When BrF3 (Cmc21) is measured, the volume is 16.07 Å³/atom (diffraction). HSE06+D3(BJ) gives BrF3 [Cmc21, No. 36] a volume of 17 Å^3/atom.
PET-OMat-S (machine-learned potential) gives intermetallic Ti2Co2Ag [Immm, No. 71] a volume of 14 Å^3/atom.
SG4 gives intermetallic RuAl3 [P-3m1, No. 164] a volume of 15 Å^3/atom.
DFT (PBEsol) gives LaYV2O8 (lanthanum yttrium vanadium oxide) [I-4m2, No. 119] (pressurized to 6 GPa) a volume of 13 Å^3/atom.
HSE06+D3(BJ) predicts that Pt2S2SeTe [P1, No. 1] has a volume of 19 Å^3/atom.
DFT (r2SCAN) predicts that Ba6S2Se3Te [C2/m, No. 12] has a volume of 37 Å^3/atom.
DFT-LDA gives intermetallic Sc2AgCu [Cmcm, No. 63] a volume of 17 Å^3/atom.
BEEF-vdW predicts that intermetallic HfTiCu [P4/mmm, No. 123] has a volume of 17 Å^3/atom.
vdW-DF3-opt2 predicts that ordered Sn0.5Ge0.5Se2 [Cmmm, No. 65] has a volume of 26 Å^3/atom.
r2SCAN+rVV10 gives SnPb5O8 (tin lead oxide) [P-1, No. 2] a volume of 18 Å^3/atom.
PET-OMAD-S (machine-learned potential) predicts that intermetallic CuAgZnIn [F-43m, No. 216] has a volume of 16 Å^3/atom.
hybrid DFT (HSE06) gives CuScW2O8 [C2/c] a volume of 12 Å^3/atom.
DFT (PBEsol) gives Na2TlAsSe4 [I-42m] a volume of 28 Å^3/atom.
EAM (force field) gives intermetallic NiCu [I41/amd, No. 141] a volume of 11 Å^3/atom.
DFT (PBEsol) predicts that Cu2HgSe2SnTe2 [Fmm2, No. 42] (-1% [010] uniaxial strain) has a volume of 27 Å^3/atom.
DFT (PBEsol) gives PbSe2Sn3Te2 [Fmm2, No. 42] a volume of 30 Å^3/atom.